First-principles data

Q: What does PBEsol give for orthorhombic CuFeSr₂O₄ in Amm2 (1 + 1 superlattice)?
A: The formation energy is -1.86 eV per atom.

Q: What does PBEsol give for monoclinic InScTeSe in Pm (1 + 1 superlattice)?
A: The volume is 26.7 Å³ per atom.

Task: estimate the r2SCAN result for trigonal ordered K₀.₅Na₀.₅CuTe₀.₅Se₀.₅ in P3m1 (1 + 1 superlattice).
Answer: formation energy -0.70 eV per atom

Task: estimate the PET-MAD-S 1.6 (machine-learned potential) result for rhombohedral Lu₂SbBi in R3̄m.
Answer: volume 28.4 Å³ per atom

Task: estimate the MS-B86bl result for hcp Nb in P63/mmc.
Answer: volume 18.4 Å³ per atom
In the lab, Nb (Im-3m) shows a volume of 17.98 Å³/atom (diffraction).

Q: What does HSE06 give for orthorhombic W₂C₃ in Cmcm?
A: The volume is 9.4 Å³ per atom.

Task: estimate the TM result for tetragonal ZnRu₄V₂Si in P4/mmm (1 + 1 superlattice) (remark: doubtful: it includes the strain energy of another functional's geometry).
Answer: formation energy -0.53 eV per atom

Task: estimate the RPA@r²SCAN result for trigonal MgBaPH in P3m1.
Answer: formation energy -0.97 eV per atom